Na7In3Se8 (P-1): calculated and measured properties

Volume
- calculated, r²SCAN+rVV10: 25.78 Å³/atom
- expt.: 26.41 Å³/atom (diffraction)